Within DFT (r2SCAN), Mg2InPSe2 in P3m1 is found to have a r2SCAN high-frequency relative permittivity of 5.81.

tetragonal PbZnCsSb in I4/mmm was studied in r2SCAN+rVV10, where its calculated band gap equals 0.00 eV.

Within hybrid DFT (HSE06), monoclinic SnBaRb₂Te₄ in P2₁/c is found to have a calculated band gap of 1.99 eV.

A (20-1) slab of monoclinic PdBa₄As₂ in Cc was studied in r2SCAN+rVV10, where its surface energy γ equals 0.67 J/m².

In experiments on Pt4La3 (R-3), the band gap is 0 eV (a metal, no gap). Within DFT (r2SCAN), rhombohedral Pt₄La₃ in R-3 is found to have a calculated band gap of 0.00 eV.

Within r2SCAN with independent particles and HSE06's gap, at long wavelengths, MgZnAl2Sb2Te2 in P21 (gap: HSE06, wavelength: 633, thickness: 500) is found to have a long-wavelength refractive index (IPA) of 2.83 and a long-wavelength birefringence in the independent-particle approximation of 0.011.

Within DFT (r2SCAN), monoclinic GaK₃Cs₄As₂ in C2/m (wavelength: 555, thickness: 200) is found to have a minimum plasma frequency over polarization directions of 0.29 eV, an ωp,mid/ωp,max (principal values) of 0.99, an energy width ΔE of the transparent range above the lowest plasmon resonance of 0.70 eV, an optical reflectivity at a wavelength of 555 nm of 8 %, a Q_LSP (−ε′/ε″) at 555 nm of 0.00 and a L* of 34.

orthorhombic Zr₉Mg₃C₂N₁₀ in Cmmm was studied in DFT (r2SCAN), where its net magnetic moment μ equals 0.00 μB/atom.